Task: estimate the rVV10 result for SnGe3TeSe3 [Pm].
Answer: V/N 27.2 A^3/atom

Task: estimate the PBE result for AgBiAsI [R3m].
Answer: V/N 29.3 A^3/atom

Task: estimate the MACE-MPA-0 (machine-learned potential) result for Pd2GeSi [Pmn21].
Answer: V/N 15.5 A^3/atom

Task: estimate the revPBE+D3(BJ) result for Al2InGa3P6 [Cm] (remark: doubtful: the cell isn't fully relaxed).
Answer: V/N 20.7 A^3/atom

Task: estimate the PET-MAD-S 1.6+D3(BJ) (machine-learned potential) result for Bi3SbTe6 [Pm].
Answer: V/N 34.5 A^3/atom

Q: What does PET-OMAD-S (machine-learned potential) give for wurtzite CdTe [P63mc]?
A: The V/N is 34.3 A^3/atom.
In experiments on CdTe (F-43m), the volume is 34.01 Å³/atom (diffraction).

Q: What does PET-OMat-S (machine-learned potential) give for In3GaN4 [C2/m]?
A: The V/N is 12.3 A^3/atom.

Task: estimate the PBEsol result for VCr2O6 [P42/mnm].
Answer: V/N 9.5 A^3/atom

Q: What does vdW-DF-C09 give for hcp zinc [P63/mmc]?
A: The V/N is 13.3 A^3/atom.
Measurements on it find a volume of 15.21 Å³/atom (diffraction).

Task: estimate the PET-MAD-S 1.6 (machine-learned potential) result for Ge2BiSbTe5 [Cm].
Answer: V/N 32.7 A^3/atom

Task: estimate the AM05 result for Si3Ge5 [P-43m].
Answer: V/N 21.9 A^3/atom

Q: What does PBEsol give for Hf2SiGe3N8 [Cm]?
A: The V/N is 10.9 A^3/atom.